compound; symmetry; system; functional; result; expt.
Ba₂Pt₂AgZn intermetallic; P-4m2; -; DFT-r2SCAN; magnetization M 0.00 μB/atom; -
alpha-copper indium diselenide; -; -; DFT-r2SCAN; calculated VBM–CBM gap 0.00 eV; band gap = 1.04 eV (chalcopyrite, single crystal, 300 K, spectroscopic ellipsometry)
Na₂HgIn intermetallic; F-43m; -; r²SCAN+rVV10; "calculated density 6.47 g cm⁻³; formation energy ΔE_cp relative to the most competing phases 15 meV/atom; cohesive energy 1.65 eV/atom; D(E_F) 0.32 per eV per atom"; -
pseudobrookite Sc₂TiO₅; -; O vacancy; the study of a defect (r²SCAN, against HSE06's band edges); energy to form one oxygen vacancy in the most reducing (O-poor) limit, with the Fermi level at the centre of the band gap -0.49 eV; -
Li₃Ti₃Ta₅Ir₈Si₈; Amm2; -; DFT-r2SCAN; "calculated density 11.25 g cm⁻³; formation energy ΔE_cp relative to the most competing phases 35 meV/atom; cohesive energy 6.52 eV/atom"; -
calcium tin oxide (Ca₃Sn₂O₇); Cmc2₁; interstitial H atom; the study of a defect in HSE06 (on r²SCAN's structures); "interstitial H donor level below the CBM (HSE06) 0.14 eV; HSE06 defect acceptor level above the VBM 4.31 eV; HSE06 depth of the defect's deepest level from the nearer band edge 0.14 eV"; -
vanadium monosulfide (VS); Pmmn; -; DFT-r2SCAN; atomic volume 15.9 Å³/atom; VS (P63/mmc): volume = 14.21 Å³/atom (diffraction)
scandium nickel boride (ScNiB₃); P-6m2; (0001) surface plane; RPBE; "RPBE adsorption energy of H -0.53 eV; OH adsorption energy (RPBE) -0.53 eV; RPBE adsorption energy difference ΔE_H − ΔE_OH 0.00 eV"; -
ordered Mg₀.₅Hg₀.₅As₂; C2; -; DFT-r2SCAN; atomic volume 25.1 Å³/atom; -
MoSb₂O₈; P2/c; -; DFT-HSE06; calculated VBM–CBM gap 3.32 eV; -
(110)-oriented Rb₂GeCl₄ surface; Pnma; -; r²SCAN+rVV10; surface energy per unit area 0.26 J m-2; -
iridium indium arsenide (Ir₃In₃As₄); Im-3m; -; r²SCAN+rVV10; ΔE_f -0.29 eV/atom; -
aluminum tantalate (AlTaO₄); Pbcn; -; DFT-r2SCAN; B_0 265 GPa; -
Sc7IrMo8O32; P1; -; r²SCAN+U; atomic volume 11.6 Å³/atom; -
nickel iridium germanide (NiIrGe₂); P2₁/m; -; DFT-r2SCAN; "calculated density 11.23 g cm⁻³; formation energy ΔE_cp relative to the most competing phases 15 meV/atom; cohesive energy 5.21 eV/atom; D(E_F) 0.21 per eV per atom"; -
Sr₅Pt₆Ga₆ intermetallic; Im-3m; -; DFT-r2SCAN; calculated VBM–CBM gap 0.00 eV; -